Calculated properties

| Compound | Symmetry | Case | Functional | Volume [Å³ per atom] | experiment |
|---|---|---|---|---|---|
| rhombohedral GeSb2Te4 (GST124) | R3m, No. 160 | - | rev-vdW-DF2 | 31 | - |
| triclinic CuSc2Al3O8 | P1, No. 1 | - | DFT (PBE) | 11 | - |
| orthorhombic ordered Si0.5Ge0.5 | Ama2, No. 40 | +0.8% strain applied along the [100] axis | DFT-LDA | 21 | - |
| cubic Au (gold) | Fm-3m, No. 225 | - | DFT-LDA | 17 | volume = 16.88 Å³/atom (293 K, diffraction) |
| monoclinic Ga2NAs | Cm, No. 8 | - | PET-MAD-S 1.6 (machine-learned potential) | 17 | - |
| tetragonal Nb2Cu | P4/mmm, No. 123 | - | DFT (PBEsol) | 17 | - |
| GeSiO4 | I41md | +1% biaxial strain in the (001) plane | rigid-ion Morse (force field) | 9 | - |
| monoclinic Co2PdNiGe4 | Pm, No. 6 | -0.75% (001) biaxial strain | DFT (PBE) | 14 | - |